| Formula | Space group | System | Theory | Remark | Result | observed |
|---|---|---|---|---|---|---|
| Lu₂RuNi₃ | R-3m, rhombohedral | -3.6% biaxial strain in the (10-10) plane, other dimensions held | PBEsol | - | N(E) within ~0.2 eV of EF 0.829 states/eV per atom; E_strain 47.58 meV/atom; ⟨σ∥⟩ (tension positive) -15.88 GPa | - |
| Cs₂TiBr₅I | I4mm, tetragonal | - | r2SCAN | - | V/N 36.9 Å³/atom | - |
| BeZnS₂ | P3m1, trigonal | - | PBEsol0 | - | calculated min. direct gap 5.028 eV | - |
| α-gallium telluride | - | +4.5% uniaxial strain along [010] | HSE06+D3(BJ) | - | calculated min. direct gap 1.262 eV | unstrained GaTe (monoclinic layered, C2/m): band gap = 1.66 eV (photoluminescence) |
| Ta₃Fe | P4/mmm, tetragonal | - | PBEsol+SOC | - | total magnetic moment per atom 0.12 Bohr magnetons per atom | - |
| Sr₄ZnCdBi₄ | Cm, monoclinic | +3.6% biaxial strain in the (001) plane | r2SCAN | - | a 18.70 Å; cell length b 5.004 Å; unit-cell edge length c 7.649 Å; calculated density 6.330 g cm⁻³; average nearest-neighbour interatomic distance 3.139 Å; distance from cadmium to the closest atom in its first coordination shell 3.002 Å | - |
| ScNi₂Al | P6₃/mmc, hexagonal | - | PBEsol | - | electrical resistivity at 300 K 22.5 micro-ohm cm | - |
| Cd₄SSe₂Te | R3m, rhombohedral | -1% biaxial strain in the (10-10) plane | LDA | - | V/N 27.9 Å³/atom | - |
| ReFe₂In | Fm-3m, cubic | on the lattice of MnFe2In | r2SCAN | doubtful | N(E) within ~0.2 eV of EF 1.424 states/eV per atom; avg. Fermi velocity vF 1.547 10⁵ m/s; spin polarization ratio near the Fermi energy -33.23 %; maximum local spin moment 2.804 Bohr magnetons | - |
| ZrCoZn | Cmcm, orthorhombic | -0.8% uniaxial strain along [001] | r2SCAN | - | N(E) within ~0.2 eV of EF 0.542 states/eV per atom; E_strain 0.475 meV/atom; axial stress under uniaxial loading (tensile positive) -1.312 GPa | - |
| Na₂LiTaS₄ | P-42m, tetragonal | - | PBEsol | doubtful | directional harmonic mean hole mass ⟨1/mh*⟩⁻¹ 3.500 mₑ | - |
| MgAuPd₂ | P4/mmm, tetragonal | - | HSE06 | - | N(E) within ~0.2 eV of EF 0.267 states/eV per atom; avg. Fermi velocity vF 8.876 10⁵ m/s; shear modulus (VRH average) 48.64 GPa; E_VRH 129.9 GPa; elastic tensor component C11 181.6 GPa; elastic tensor component C12 86.18 GPa | - |
| CuAu₂Zn | P4mm, tetragonal | - | PBEsol | - | calculated bandgap energy 0.00 eV | - |
| Pt₃Ag₂Cu | P-3m1, trigonal | - | WC | - | N(E) within ~0.2 eV of EF 0.410 states/eV per atom | - |
| Ta₂NiAl₃ | P6₃/mmc, hexagonal | at 20 GPa | r2SCAN | - | calculated bandgap energy 0.00 eV | - |
| VAl | Cmmm, orthorhombic | - | LAK | - | calculated bandgap energy 0.00 eV | - |
| Ga₂AlPAs₂ | P3m1, trigonal | at 8 GPa | PBEsol+SOC | - | calculated bandgap energy 0.86 eV | - |
| H₂InCl₅ | P1, triclinic | - | PET-OMAD-S+D3(BJ) (machine-learned potential) | - | shear modulus (VRH average) 4.94 GPa; E_VRH 12.02 GPa; Poisson's ratio (Hill) 0.216 | - |
| palladium dioxide | P6₃mc, hexagonal | +1.5% biaxial strain in the (0001) plane | r2SCAN+D3(BJ) | without LO-TO splitting | top zone-centre optical mode 594 cm^-1 | - |
| Hf2CrMn3 | R-3m | - | PBEsol+DMFT | - | maximum dynamically screened moment of a d shell in the paramagnetic state 1.152 Bohr magnetons; largest equal-time local magnetic moment of any d shell 2.388 Bohr magnetons; quasiparticle mass enhancement 2.201 | - |
| TaPd2P2 | P-3m1 | - | SevenNet-0 (machine-learned potential) | - | elastic tensor component C44 36.45 GPa; Poisson's ratio (Hill) 0.454; longitudinal acoustic velocity (polycrystalline average) 4.711 km/s; transverse elastic wave velocity in the polycrystal 1.371 km/s; Debye temperature from elastic constants 185.4 K | - |
| hexagonal iron germanide | P6/mmm, hexagonal | +3% biaxial strain in the (10-10) plane | LAK | - | N(E) within ~0.2 eV of EF 0.460 states/eV per atom; spin polarization ratio near the Fermi energy -9.07 %; maximum local spin moment 2.698 Bohr magnetons | unstrained FeGe (hexagonal, P6/mmm): ordered moment = 1.7 μB (for Fe, neutron diffraction) |
| HfMo₃S₅Te₃ | P3m1, trigonal | - | r2SCAN | - | N(E) within ~0.4 eV of EF 0.204 states/eV per atom; spin polarization ratio near the Fermi energy 26.46 %; maximum local spin moment 0.259 Bohr magnetons | - |
| Y3ZnAl3Si2 | P-62m | - | HSE06 | - | V/N 19.6 Å³/atom | - |